Computed values

compound  space group  system  expt.  functional  remark  calculated band gap [eV]
SnLi2S3  C2/c  -  band gap 2.38 eV (monoclinic)  DD-RSH-CAM with spin-orbit coupling  -  2.76
Pb2RbCl5  I4/mcm  -  Pb2RbCl5 (monoclinic, P21/c): band gap 4.83 eV  hybrid DFT (HSE06)  -  4.70
ThSiSe  Imm2  -  -  hybrid DFT (HSE06)  -  0.00
defect chalcopyrite CdGa2S4  I-4  -  band gap 3.58 eV (300 K)  hybrid DFT (HSE06)  -  3.37
PdNiO4  Fdd2  -  -  hybrid DFT (HSE06)  -  0.86
Hg2CaF6  I4/mmm  -  -  hybrid DFT (HSE06)  -  3.81
ZnSb2F12  R-3  -  -  hybrid DFT (HSE06)  -  6.58
CuOCl  Pmmn  -  -  HSE06+D3  -  1.56
Ruddlesden-Popper PbBa2O4  I4/mmm  -  optical gap 1.45 eV (from a Tauc plot, at an unstated temperature, by diffuse reflectance, on a powder)  hybrid DFT (HSE06)  -  2.47
Sr2PN3  Cmcm  -  -  DFT (r2SCAN)  -  2.07
NaGe2N3  Imm2  -  -  hybrid DFT (HSE06)  -  2.50
ordered Mg0.5Zn0.5Te  I-42d  -  -  hybrid DFT (HSE06)  -  2.77
Ga2RuMnLa2  P-4m2  -  -  DFT (r2SCAN)  -  0.00
Zr2Ru3Ir  P63/mmc  -  -  DFT (r2SCAN)  -  0.00
SiB3CP3  P3m1  -  -  hybrid DFT (HSE06)  -  1.45
PbLi2F6  R-3  -  -  r2SCAN+rVV10  -  3.83
alpha-AlLiO2  R-3m  -  -  DFT (r2SCAN)  -  7.47
ScCoRa3O6  Cmcm  -  -  DFT (r2SCAN)  -  0.97
AgThAsO  P4/nmm  -  -  HSE06+D3  -  0.19
CuTaN2  P63/mmc  -  CuTaN2 (R-3m): optical gap 1.5 eV (powder, diffuse reflectance)  hybrid DFT (HSE06)  -  1.67
ZrO4Te  P21/c  -  -  hybrid DFT (HSE06)  -  4.83
SnMgPr  Pnma  -  -  DFT (r2SCAN)  4f levels left out  0.00
HgTh(AsO4)2  I-4m2  -  -  hybrid DFT (HSE06)  -  3.82
DyBi3O6  R-3  -  -  hybrid DFT (HSE06)  4f levels left out  3.48
ZnW12C11  P-6m2  -  -  DFT (r2SCAN)  -  0.00
YLiO2  Pnma  -  -  an optimally tuned hybrid with spin-orbit coupling  -  7.45
Ta3BBi  Cmcm  no spin  -  r2SCAN+rVV10  -  0.00
TlNa3I4  Cmcm  -  -  hybrid DFT (HSE06)  -  2.79
SnTi3LaSb3  Fmmm  -  -  DFT (r2SCAN)  -  0.00
lithiowodginite (Ta3LiO8)  -  -  -  hybrid DFT (HSE06)  -  4.98
vacancy-ordered double perovskite TiCs2Cl6  -  -  TiCs2Cl6 (Fm-3m): optical gap 2.54 eV (film, optical absorption onset)  r2SCAN+rVV10  -  2.52
IrB3S3  R3m  -  -  DFT (r2SCAN)  -  2.03